Cs2MgHgBr6 (space group Fm-3m) by r2SCAN+rVV10 -> atomic volume 32.4 Å3/atom
ordered InTe0.5Se0.5 (space group P6_3mc) by HSE06 -> atomic volume 35.3 Å3/atom
calcium rhodium oxide (CaRh2O4) (space group P2/m) by r2SCAN -> atomic volume 12.2 Å3/atom [experiment: CaRh2O4 (Pnma): volume = 10.48 Å³/atom (diffraction)]
CsPbClF2 (space group I4mm) by r2SCAN+rVV10 -> atomic volume 23.6 Å3/atom
thallium cobalt iron oxide (Tl2CoFeO6) (space group R3) by r2SCAN+U -> atomic volume 11.1 Å3/atom
cesium bismuth fluoride (CsBi2F7) (space group Cmm2) by r2SCAN -> atomic volume 19.2 Å3/atom
ordered Sr0.5Ca0.5Ga3 (space group Pmm2) by r2SCAN+rVV10 -> atomic volume 21.4 Å3/atom
yttrium rhenium carbide (YReC) (space group P4_2/mmc) by r2SCAN+rVV10 -> atomic volume 16.7 Å3/atom
BaB2C6 (space group Fmm2) by r2SCAN -> atomic volume 13.4 Å3/atom
rhombohedral perovskite BiAlO3 by vdW-DF-cx -> atomic volume 11.0 Å3/atom
Li-Ca-Mg-Cu compound Li6CaMg2Cu (space group R-3m) by r2SCAN -> atomic volume 21.3 Å3/atom
PbI2 (lead(II) iodide) (space group P4_2/nmc) by rev-vdW-DF2 -> atomic volume 41.5 Å3/atom [experiment: PbI2 (R-3m): volume = 41.84 Å³/atom (diffraction)]
BaPtS2 (space group P4/mbm) by r2SCAN+rVV10 -> atomic volume 22.9 Å3/atom
molybdenum beryllium boride (MoBeB) (space group Pmmm) by r2SCAN -> atomic volume 9.3 Å3/atom
γ-copper(I) bromide by r2SCAN+rVV10 -> atomic volume 22.2 Å3/atom [experiment: volume = 23.03 Å³/atom (diffraction)]
cerium ruthenium hydride (CeRuH3) (space group Pm-3m) by r2SCAN -> atomic volume 10.4 Å3/atom
Al6SiP (space group Fm-3m) by r2SCAN -> atomic volume 15.5 Å3/atom
actinium magnesium tin oxide (Ac2MgSnO6) (space group R-3) by r2SCAN -> atomic volume 13.5 Å3/atom
YAu2Al2 (space group I4/mmm) by r2SCAN -> atomic volume 19.6 Å3/atom
Cd3Be(SCN)8 (space group P1) by r2SCAN -> atomic volume 23.1 Å3/atom
Sr-Cu-Ga compound Sr2Cu2Ga (space group P-3m1) by r2SCAN -> atomic volume 27.9 Å3/atom
V2BeBP (space group P-6m2) by r2SCAN -> atomic volume 10.4 Å3/atom
Li2CdGeTe4 (space group I-4) by r2SCAN+rVV10 -> atomic volume 31.1 Å3/atom
protactinium silicide (PaSi) (space group Cmcm) by r2SCAN -> atomic volume 21.3 Å3/atom